When Al substituting for Si in Mg2Si (Pnma) (1 in 16) is calculated with PBEsol, the substitution energy E_sub is 0.90 eV.
We ran r²SCAN on LuCu₂Si₂ (I4/mmm, no. 139) and found that its formation energy per atom is -0.58 eV atom⁻¹.
We ran SevenNet-0 (machine-learned potential) on Mg₄ScRh₅ (110) (P4/mmm, no. 123) (8.8 Å thick) and found that its E_surf is 1.61 J m⁻².
When the neutral sulfur self-interstitial in Pb₄SnS₄Se (Cm, no. 8) (cell size N_atoms = 30) is calculated with r²SCAN, the computed largest eigenvalue gap in the neighborhood of the Fermi level is 0.321 eV and the computed energy of the lowest unoccupied state relative to the highest occupied state is 0.321 eV.
We ran HSE12 on SrCu (Pnma) and found that its N(E) within ~0.4 eV of E_F is 0.460 states/eV per atom.
Measurements on bulk BeO (wurtzite, P63mc) find a band gap of 10.6 eV. When BeO (110) (F4̄3m, no. 216) (8.1 Å thick) is calculated with HISS, the computed E_g is 8.21 eV.
We ran r²SCAN on a hafnium substitutional on titanium (14-fold site) in Ti₅Si₄ (P4₁2₁2, no. 92) (sublattice concentration 1/20) and found that its substitution energy E_sub is 0.47 eV.
When Hf₆CuAs₂ (P31m, no. 157) is calculated with PBEsol, the N(E) within ~0.4 eV of E_F is 0.687 states/eV per atom.